{"formula": "C2I2SrZr", "sg": "Cm, monoclinic", "case": "ε_biax = +2.4% in the (001) plane", "xc": "DFT-LDA", "mean atomic volume [Å3/atom]": 24}
{"formula": "rock salt GaN", "case": "ε_biax = -3% in the (001) plane", "lab value": "unstrained GaN (P63mc): volume = 11.52 Å³/atom (diffraction)", "xc": "GFN1-xTB (tight binding)", "mean atomic volume [Å3/atom]": 11}
{"formula": "B2 FeCo", "sg": "Pm-3m", "lab value": "volume = 11.66 Å³/atom (diffraction)", "xc": "DFT (PBE)", "mean atomic volume [Å3/atom]": 11}
{"formula": "AlFe2Mn", "sg": "R-3m, rhombohedral", "case": "ε_biax = -1% in the (11-20) plane", "xc": "SevenNet-l3i5+D3(BJ) (machine-learned potential)", "mean atomic volume [Å3/atom]": 11}
{"formula": "diamond cubic Sn", "lab value": "volume = 34.19 Å³/atom (diffraction)", "xc": "PET-OMat-S (machine-learned potential)", "mean atomic volume [Å3/atom]": 37}
{"formula": "AlMo3W2", "sg": "Pm, monoclinic", "case": "ε_biax = -1% in the (100) plane", "xc": "r2SCAN meta-GGA", "mean atomic volume [Å3/atom]": 15}
{"formula": "Ca5Ge3H", "sg": "I4/mcm, tetragonal", "xc": "r²SCAN+D3(BJ)", "mean atomic volume [Å3/atom]": 24}
{"formula": "CdClS2Sc", "sg": "P2/m, monoclinic", "xc": "r2SCAN meta-GGA", "mean atomic volume [Å3/atom]": 23}
{"formula": "BiLaO6Sc2", "sg": "P3m1, trigonal", "case": "at p = 7.5 GPa", "xc": "DFT (PBE)", "mean atomic volume [Å3/atom]": 13}
{"formula": "Co2PdSi6", "sg": "P-3m1, trigonal", "xc": "DFT (PBE)", "mean atomic volume [Å3/atom]": 14}
{"formula": "rock-salt AgCl", "sg": "Fm-3m", "case": "+3% uniaxial strain along [001]", "lab value": "unstrained AgCl (Fm-3m): volume = 21.33 Å³/atom (diffraction)", "xc": "DFT-LDA", "mean atomic volume [Å3/atom]": 19}
{"formula": "As2GeKNa", "sg": "Ima2, orthorhombic", "case": "ε_biax = -1.5% in the (001) plane", "xc": "PET-OMAD-S+D3(BJ) (machine-learned potential)", "mean atomic volume [Å3/atom]": 25}